Simulation summary

PBE gives Ge1 Mn3 (space group #194) (+3.6% biaxial strain parallel to (10-10)) a cell volume per atom of 13 Å³/atom.
Measurements on unstrained SiO2 (P6222) find a volume of 13.23 Å³/atom (diffraction). PET-OMAD-S (machine-learned potential) predicts that SiO2 (space group P6422) (+0.5% uniaxial strain along [11-20]) has a cell volume per atom of 14 Å³/atom.
RPBE predicts that Fe1 Mn1 Ni2 (space group #123) (-2% biaxial strain parallel to (001)) has a cell volume per atom of 12 Å³/atom.
SevenNet-l3i5 (machine-learned potential) gives Fe1 O6 Pb2 Ta1 (space group #225) (+3% axial strain in the [111] direction) (remark: not the ground state) a cell volume per atom of 13 Å³/atom.
PBEsol predicts that Li2TaSbO6 (space group R3) (-1.2% biaxial strain in the (11-20) plane) has a cell volume per atom of 10 Å³/atom.
In experiments on Cu (Fm-3m), the volume is 11.58 Å³/atom (diffraction). EAM (force field) gives Cu a cell volume per atom of 12 Å³/atom.
PBE gives C5 Nb1 Ta4 (space group #166) a cell volume per atom of 11 Å³/atom.
PBE gives SnSi2Ge3 (space group I-4m2) (+1% biaxial strain in the (001) plane) a cell volume per atom of 25 Å³/atom.
CHGNet 0.3.0 (machine-learned potential) predicts that N4 Nb1 O4 Ta3 (space group #8) has a cell volume per atom of 14 Å³/atom.
PET-MAD-S 1.6 (machine-learned potential) gives As2 Ga1 In1 (space group #166) a cell volume per atom of 21 Å³/atom.
rigid-ion Morse (force field) gives Ba3SnTi2O9 (space group P4/mmm) (at 8 GPa) a cell volume per atom of 13 Å³/atom.
PBEsol gives SnC (space group P3m1) a cell volume per atom of 16 Å³/atom.
When unstrained NiSi (Pnma) is measured, the volume is 12.10 Å³/atom (diffraction). r²SCAN gives MnP-type NiSi (-1.2% axial strain in the [001] direction) a cell volume per atom of 12 Å³/atom.
When unstrained Fe (Im-3m) is measured, the volume is 11.78 Å³/atom (diffraction). LDA predicts that Fe (space group #139) (+0.8% axial strain in the [100] direction) has a cell volume per atom of 10 Å³/atom.
PET-MAD-S 1.6 (machine-learned potential) gives SrHfBi2Sb2 (space group Aem2) (+3% biaxial strain in the (100) plane) a cell volume per atom of 31 Å³/atom.
PBEsol gives Al1 In1 Sb2 (space group #156) a cell volume per atom of 32 Å³/atom.
In the lab, SiC (F-43m) at ambient pressure shows a volume of 10.35 Å³/atom (diffraction). PBEsol predicts that 3C-SiC (space group #216) (at a pressure of 6 GPa) has a cell volume per atom of 10 Å³/atom.
PBE gives YSi2NbO8 (space group I-4) a cell volume per atom of 10 Å³/atom.
PBEsol predicts that Cd1 O2 Zn1 (space group #156) (-1% biaxial strain parallel to (0001)) has a cell volume per atom of 14 Å³/atom.
PBEsol gives As1 Ga2 P1 (space group #31) (-1% biaxial strain parallel to (001)) a cell volume per atom of 21 Å³/atom.
PBE predicts that Si9 Sn1 (space group #82) has a cell volume per atom of 22 Å³/atom.
MACE-MPA-0 (machine-learned potential) predicts that TiTaCo8Cu2 (space group R3m) (-2% uniaxial strain along [0001]) has a cell volume per atom of 12 Å³/atom.
PET-OMAD-S (machine-learned potential) gives In1 Pd1 Si4 Y2 (space group #123) a cell volume per atom of 18 Å³/atom.
PBEsol gives Sc2InGa2N5 (space group Immm) (at 6 GPa) a cell volume per atom of 11 Å³/atom.
PBEsol gives Cd3 Se1 Te2 (space group #44) (+1.5% biaxial strain parallel to (001)) a cell volume per atom of 32 Å³/atom.
SevenNet-0 (machine-learned potential) predicts that Hf1 N5 Nb1 Ti3 (space group #160) (+1% biaxial strain parallel to (0001)) has a cell volume per atom of 10 Å³/atom.
When SrB2SnO6 (R-3) is measured, the volume is 11.82 Å³/atom (diffraction). SevenNet-0 (machine-learned potential) gives dolomite-type SrB₂SnO₆ a cell volume per atom of 12 Å³/atom.
PBEsol gives Bi1 O6 Sc1 Ti2 (space group #146) a cell volume per atom of 11 Å³/atom.
LDA predicts that Al1 Ga1 In6 N8 (space group #156) (+3% biaxial strain parallel to (0001)) has a cell volume per atom of 14 Å³/atom.
As measured, unstrained Te1 Zn1 (F-43m) has a volume of 28.08 Å³/atom (diffraction). LAK gives Te1 Zn1 (-1% biaxial strain parallel to (001)) a cell volume per atom of 30 Å³/atom.
PBE predicts that CaBe2Ge2-type LaNi₂As₂ (-2.4% biaxial strain parallel to (001)) has a cell volume per atom of 17 Å³/atom.
Experimentally, In1 Sb1 (F-43m) has a volume of 33.85 Å³/atom (diffraction). PET-OMat-S (machine-learned potential) predicts that In1 Sb1 (space group #123) has a cell volume per atom of 30 Å³/atom.